Q: What does HSE06+D3(BJ) give for Rb6OBr4 [R-3c, rhombohedral]?
A: The calculated bandgap energy is 2.64 eV.

In experiments on CaTiO3 (Pnma), the electronic permittivity is 6 (square of refractive index). In experiments on CaTiO3 (perovskite, Pnma), the refractive index is 2.38 (at 589 nm, mean index). In experiments on CaTiO3 (perovskite, orthorhombic, Pnma), the size of the birefringence is 0.002 (single crystal, at 589 nm).
Q: What does PBEsol give for cubic CaTiO3 [Pm-3m]?
A: The minimum optical phonon frequency ω_min at the Γ point (imaginary modes negative) is -138.6 cm^-1, the mean electronic dielectric constant ε∞ is 6.336, the direction-averaged n(0) is 2.517 and the optical birefringence (extraordinary minus ordinary) is 0.000.

When CrVO4 (Cmcm) is measured, the volume is 11.38 Å³/atom (diffraction).
Task: estimate the PBEsol result for CrVO4 [Pmn21, orthorhombic].
Answer: mean atomic volume 10.4 Å^3/atom

Q: What does MACE-MPA-0 (machine-learned potential) give for Li2CSe3 [P63/mcm, hexagonal] (remark: doubtful: it relaxed to a cell whose proportions differ from the given one's by over 8%; without LO-TO splitting)?
A: The highest Γ-point phonon frequency is 695 cm^-1.